Crystal & Symmetry & System & Functional & Remark & Calculated minimum direct band gap [eV] & experiment \\
\hline
NaNbO2 & P6_3/mmc & - & PBEsol & - & 1.738 & - \\
PbSnSe2 & R-3m & on the lattice of PbSnS2 & HSE06@PBE & - & 0.292 & - \\
TiSiC2 & P3m1 & - & HSE06 & - & 1.734 & - \\
ordered AlP0.5Sb0.5 & P-4m2 & - & PBE & - & 0.639 & - \\
ordered Ga0.5Al0.5N & R3m & - & PBE & - & 2.506 & - \\
ScBr3 & Pm-3m & - & PBE & - & 2.471 & ScBr3 (R-3): optical gap = 3.5 eV (p to d band edge, approximate, optical absorption) \\
zincblende zinc monoselenide & F-43m & +1% uniaxial strain parallel to [111] & r²SCAN & - & 1.824 & unstrained ZnSe (F-43m): band gap = 2.8 eV (bulk) \\
rocksalt calcium monoselenide & Fm-3m & - & HSE06 & - & 4.094 & smallest direct gap = 4.9 eV (NaCl type, single crystal, 2 K, direct gap at X point) \\
InAl2P2Sb & I-4m2 & - & HSE06@PBE & - & 1.637 & - \\
zinc-blende AlAs & F-43m & - & PBE & - & 1.960 & smallest direct gap = 2.95 eV (cubic) \\
2H-copper indium oxide & P6_3/mmc & - & PBEsol & - & 0.691 & - \\
zinc-blende GaSb & F-43m & -1% uniaxial strain along [001] & PBE & doubtful: the gap is so narrow that the bands may be crossed or inverted & 0.043 & unstrained GaSb (cubic, F-43m): band gap = 0.72 eV (300 K) \\
wurtzite boron monophosphide & P6_3mc & -2.4% isotropic strain within the (11-20) plane & GW (G0W0@PBE) & - & 3.189 & BP (F-43m): smallest direct gap = 4.25 eV (film, photo- and electroreflectance) \\
BeAl2C2 & P-3m1 & - & WC & - & 2.946 & - \\
Mg2SiO4 & Fd-3m & -0.8% biaxial strain in the (001) plane & HSE06@PBE & - & 7.047 & unstrained Mg2SiO4 (forsterite, olivine, Pnma): band gap = 8.8 eV (approximate) \\
BN & F-43m & +2% biaxial strain in the (001) plane & HSE06@PBE & - & 10.15 & BN (hexagonal (layered), P63/mmc): smallest direct gap = 6.42 eV (film, 300 K, photocurrent excitation spectroscopy) \\
CaCd2As2 & P-3m1 & on the lattice of CaZn2As2 & r²SCAN & - & 0.991 & - \\
marcasite-type iron diselenide & Pnnm & -1.2% isotropic strain within the (100) plane & GW (G0W0@PBE) & - & 1.038 & - \\
3C-SiC & F-43m & at 9 GPa & GW (G0W0@PBE) & - & 5.687 & SiC (cubic, F-43m) at ambient pressure: smallest direct gap = 6.0 eV (300 K) \\
cubic dicalcium silicide & - & - & PBEsol+SOC & - & 0.469 & Ca2Si (Pnma): band gap = 0.9 eV (298 K, from conductivity slope or optical absorption edge, not stated which) \\
rocksalt barium monoselenide & - & +0.5% isotropic strain within the (001) plane & GW (G0W0@PBE) & - & 3.263 & unstrained BaSe (NaCl type, Fm-3m): smallest direct gap = 3.66 eV (single crystal, 2 K, direct gap at X point) \\
ordered Si0.5Ge0.5 & Pmma & -0.5% isotropic strain within the (001) plane & PBEsol & - & 0.493 & - \\
wurtzite ZnS & P63mc & - & GW (G0W0@PBEsol) & - & 3.418 & band gap = 3.91 eV (2H, 2 K, gap at Gamma) \\
rocksalt lead monosulfide & - & under biaxial strain of +3% in the (001) plane, other dimensions fixed & GW (G0W0@PBE) & - & 0.928 & unstrained PbS (rocksalt, Fm-3m): smallest direct gap = 0.41 eV (300 K, direct) \\